Simulation summary

Compound & Space group & Method & Static relative permittivity & lab value \\
\hline
baria (BaO) & P6_3/mmc & DFT (PBE) & 34.3 & BaO (Fm-3m): static permittivity = 34 (dielectric measurement up to radio frequencies) \\